Crystal	Symmetry	Case	experimental value	Theory	Remark	Maximum zone-center phonon frequency (no LO-TO splitting) [cm-1]
BaFeRhP2	I-4m2, no. 119	+1% [001] uniaxial strain, lateral dimensions fixed	-	hybrid DFT (HSE06)	without LO-TO splitting	410
CdIr2Sn2	P-3m1, no. 164	-	-	hybrid DFT (HSE06)	without LO-TO splitting	196
MgZrZn	P4/nmm, no. 129	(001) plane strained biaxially by +3.6%	-	hybrid DFT (HSE06)	without LO-TO splitting	253
CrAl	Pm-3m	-	-	hybrid DFT (HSE06)	not the ground state; without LO-TO splitting	316
CsLiZnTe2	P3m1	-	-	DFT (r2SCAN)	without LO-TO splitting	323
silver chloride	P6_3/mmc, no. 194	-	AgCl (Fm-3m): highest zone-centre phonon 119 cm⁻¹ (25 K, far-infrared reflection)	WC	without LO-TO splitting	234
Ti2FeH2	I4/mmm, no. 139	-	-	HISS	without LO-TO splitting	1368
WSeCl4	P-1	on the lattice of WSCl4	-	rVV10	without LO-TO splitting	367
Sr2AgAs	Fm-3m, no. 225	-	-	PET-MAD-S 1.6 (machine-learned potential)	without LO-TO splitting	119
HfPtAl	P6_3/mmc, no. 194	keeping the TiPtAl lattice	-	DFT (r2SCAN)	without LO-TO splitting	367
Cd2Ga2S5	P-3m1, no. 164	-	-	r²SCAN+D3(BJ)	without LO-TO splitting	456
CaNiCu2	R3m, no. 160	-	-	DFT (PBEsol)	without LO-TO splitting	273